CsCl-type CsI [Pm-3m] | PET-OMAD-S (machine-learned potential) | V/N: 45.6 A^3/atom [observed: volume = 47.62 Å³/atom (diffraction)]
Al3As4In [P-43m, No. 215] | DFT (r2SCAN) | density ρ: 4.261 g/cm3 | average nearest-neighbor distance: 2.487 angstrom | a-axis lattice constant: 5.780 angstrom | average distance from Al to its 4 nearest neighbors: 2.470 angstrom
C5Pb2Si3 [C2, No. 5], (100) facet, 15.0 Å thick film | DFT (LDA) | electron affinity (EA): 3.44 eV
AgCrSeTe [R3m], (11-20) surface, 8.6 Å film | vdW-DF-cx | magnetization M: 0.75 Bohr magnetons per atom
awaruite (FeNi3), (111) facet, 4.1 Å thick film | DFT-PBE | E_surf: 2.02 J m-2
LiSbZn [P6_3mc, No. 186], (11-20) facet, 6.5 Å thick film | DFT-PBE | electron affinity (EA): 4.05 eV
HfO6SnSr2 [I4/m, No. 87] | DFT (r2SCAN) (remark: doubtful: the cell and its end members may not have kept one structure) | mixing enthalpy with respect to I4/mcm SrSnO3 and I4/mcm SrHfO3: -14.07 meV/atom
C2SiZr [P3m1, No. 156] | HSE06@PBE | calculated minimum direct energy gap: 1.978 eV